Calculated properties

[GAM] rhombohedral CsAuF6 [R-3], (10-10)-plane biaxial strain: -2%: calculated E_g (direct) = 2.321 eV
[SCAN+rVV10] rhombohedral Ca3Sb2S4Te2 [R-3m], (0001)-plane biaxial strain: +0.75%: calculated energy gap = 1.1 eV
[r2SCAN] MgLa2Zn [P4/mmm] (remark: without LO-TO splitting): highest Γ-point phonon frequency = 190 1/cm
[MS0] CsCl-type RuSi: calculated energy gap = 0.0 eV; vs experimental value: RuSi (P213): band gap = 0.31 eV (activated resistivity)
[MACE-MPA-0 (machine-learned potential)] orthorhombic BaSrNi2Ru2Ge4 [C222]: minimum optical phonon frequency ω_min at the Γ point (imaginary modes negative) = 65.11 1/cm
[PET-MAD-S 1.6 (machine-learned potential)] trigonal AgTl2GaF6 [P-3m1]: bulk modulus K = 19 GPa
[LDA] CaSnO3 [R-3]: calculated energy gap = 3.1 eV; vs experimental value: band gap = 4.4 eV (powder, optical absorption)
[r2SCAN] RhAu2Zn3 [P4/mmm], on the lattice of RhNi2Zn3: electronic DOS in a window of about ±0.2 eV centered on the Fermi energy = 0.270 states/eV per atom, ħω_p (directional average) = 7.374 eV, Drude ħω_p (ab-plane component) = 7.623 eV, c-axis Drude plasma frequency = 6.849 eV, ⟨ρλ⟩ (orientational average) = 9.157 10⁻¹⁶ Ω m², basal-plane resistivity scaling figure of merit (ρ_0λ) = 8.814 10⁻¹⁶ Ω m²
[PBEsol] orthorhombic VNbP2 [Pmc21]: bulk modulus K = 169 GPa
[M08-SO] orthorhombic ordered CdSe0.6Te0.4 [Imm2], in the unit cell of Hg5Se3Te2: calculated E_g (direct) = 2.475 eV; vs experimental value: CdSe0.6Te0.4 (hexagonal, P63mc): band gap = 1.55 eV (film, optical absorption)
[SevenNet-0 (machine-learned potential)] orthorhombic Ba2CdSb2 [Cmc21]: ΔH_f = -0.9 eV per atom
[PET-OMAD-S (machine-learned potential)] trigonal TiV2CN2 [P-3m1] (remark: without LO-TO splitting): highest Γ-point phonon frequency = 686 1/cm
[WC] NaCl-type BaTe, (001)-plane biaxial strain: +0.75%: calculated E_g (direct) = 1.786 eV
[HSE06] chalcopyrite CdGeP2, uniaxial strain ∥ [001]: -1.5%, transverse dimensions constant: average nearest-neighbor distance = 2.383 Å, minimum distance from Cd to its nearest neighbors = 2.556 Å, distance from cadmium to the furthest atom in its first coordination sphere = 2.556 Å
[LDA] Zr2SnPtTe8 [P3m1] (remark: doubtful: it includes the strain energy of another functional's geometry): ΔH_f = -0.6 eV per atom
[HSE06] cubic Cs2CdSnCl6 [Fm-3m]: calculated E_g (direct) = 3.429 eV
[PBEsol] In3N2As [I-4m2]: cell volume per atom = 19 A^3/atom
[HSE06] cubic Ra2CdSeO6 [Fm-3m], in the unit cell of Ra2ZnSeO6: calculated energy gap = 1.9 eV
[rigid-ion Morse (force field)] SnSiO4 [Cmmm], +3% biaxial strain in the (010) plane: energy difference ΔE with respect to the unstrained lattice = 35.90 meV atom⁻¹, average in-plane stress (σ_xx + σ_yy)/2 (tensile > 0) = 17.85 GPa
[MS1] beta-Si3N4, uniaxial strain ∥ [11-20]: -2.25%, transverse dimensions constant: energy difference ΔE with respect to the unstrained lattice = 7.800 meV atom⁻¹, uniaxial normal stress (compression negative) = -9.826 GPa
[PBEsol] rhombohedral MnSnF6 [R-3] (remark: not the ground state): ΔH_f = -2.4 eV per atom
[r2SCAN-L] cubic AgZrRuRh [F-43m]: cell volume per atom = 17 A^3/atom
[GW (G0W0@HSE06)] orthorhombic La2SeSCl2 [Pmn21]: calculated energy gap = 2.9 eV
[PBEsol] tetragonal Ir2Rh3Al5 [P4/mmm] (remark: without LO-TO splitting): highest Γ-point phonon frequency = 422 1/cm